DFT results

Compound  Space group  Case  Functional  Remark  Result  experiment
potassium azide  R-3m  -  HSEsol  -  calculated smallest direct gap 5.772 eV; hole mass (harmonic mean over directions) 2.121 m_e  -
ilmenite-type LiNbO3  R-3  -  DFT-HSE06  -  lattice constant a 5.195 Å; lattice constant c 14.28 Å; density 4.415 g/cm³; mean distance to the nearest neighbour 1.931 Å; shortest distance from Nb to its first shell of neighbours 1.875 Å; longest distance from Nb to its first shell of neighbours 2.117 Å  a = 5.212, c = 14.356 Å (powder, Powder X-ray Rietveld refinement); LiNbO3 (R3c): density = 4.64 g/cm³ (298 K)
Nb-Pd compound NbPd  P2/m  -  MACE-MPA-0 (machine-learned potential)  -  volume 16.3 Å³/atom  -
D022 Pd3In  -  under uniaxial strain of +1.5% in the [100] direction  DFT-PBEsol  -  volume 15.7 Å³/atom  -
barium bismuth iodide (Ba4BiI5)  Immm  -  PET-OMAD-S (machine-learned potential)  -  formation energy -1.71 eV/atom  -
potassium chromium fluoride (KCrF6)  R-3  spin-parallel state  SOGGA  -  net magnetic moment 0.12 μB/atom  -
Ni-Cu-Al compound Ni2Cu4Al9  P-3m1  at 20 gigapascals  DFT-HSE06  -  density of states within about 0.4 eV of the Fermi level 0.159 states/eV per atom  -
potassium gold phosphide (KAu2P)  I-42d  ε_biax = -1.5% in the (001) plane  B3LYP  -  calculated smallest direct gap 1.778 eV  -
La3Pd2Ge4  C2/m  +1% uniaxial strain along [010]  DFT-r2SCAN  -  volume 23.3 Å³/atom  -
SnGeCSi5  P222  -  DFT-HSE06  -  density of states within about 0.2 eV of the Fermi level 0.046 states/eV per atom  -
Mo-Ni-Pt compound Mo2NiPt  Pmm2  at 2 gigapascals  TM  -  density of states within about 0.2 eV of the Fermi level 0.798 states/eV per atom; mean Fermi velocity 3.335 10⁵ m/s  -
barium tantalum carbide (BaTa4C6)  P4/mmm  using the BaTa4O6 cell parameters  LAK  -  density of states within about 0.4 eV of the Fermi level 0.487 states/eV per atom  -
MnCr2GeSe6  R3  -  DFT-r2SCAN  -  volume 21.0 Å³/atom  -
barium iron iridium oxide (BaFeIrO6)  P312  at 1.5 gigapascals  vdW-DF-cx  doubtful  volume 13.8 Å³/atom  -
La4SnAsTe2  P2/m  -  r2SCAN+rVV10  -  density of states within about 0.2 eV of the Fermi level 0.328 states/eV per atom  -
SrMg2As2O8  P-3  -  DFT-PBEsol  -  shear modulus (Hill average) 22.81 GPa; Young's modulus (Hill average) 62.04 GPa; elastic constant C11 114.3 GPa; elastic constant C12 60.34 GPa; elastic constant C13 53.73 GPa  -